Q: What does PBEsol, fully quasi-harmonic give for L12 scandium trialuminide?
A: The PBEsol orientation-averaged coefficient of linear thermal expansion α at 300 K in the full quasiharmonic approximation is 13.7 ppm/°C.
In the lab, ScAl3 (Pm-3m) shows a linear thermal expansion coefficient of 16 10⁻⁶/K (polycrystal, 298 to 1173 K, push-rod dilatometry).

Task: estimate the PBEsol, fully quasi-harmonic result for CeCoSi2 (Cmcm).
Answer: PBEsol orientation-averaged coefficient of linear thermal expansion α at 300 K in the full quasiharmonic approximation 9.7 ppm/°C

Q: What does PBEsol, fully quasi-harmonic give for zirconium monoarsenide (Fm-3m)?
A: The PBEsol orientation-averaged coefficient of linear thermal expansion α at 300 K in the full quasiharmonic approximation is 10.9 ppm/°C.

Q: What does PBEsol, fully quasi-harmonic give for indium monotelluride (Fm-3m)?
A: The PBEsol orientation-averaged coefficient of linear thermal expansion α at 300 K in the full quasiharmonic approximation is 23.5 ppm/°C.

Task: estimate the PBEsol, fully quasi-harmonic result for CeCoGe2 (Cmcm).
Answer: PBEsol orientation-averaged coefficient of linear thermal expansion α at 300 K in the full quasiharmonic approximation 11.5 ppm/°C

Q: What does PBEsol, fully quasi-harmonic give for beta′-Ni2TiAl?
A: The PBEsol orientation-averaged coefficient of linear thermal expansion α at 300 K in the full quasiharmonic approximation is 11.7 ppm/°C.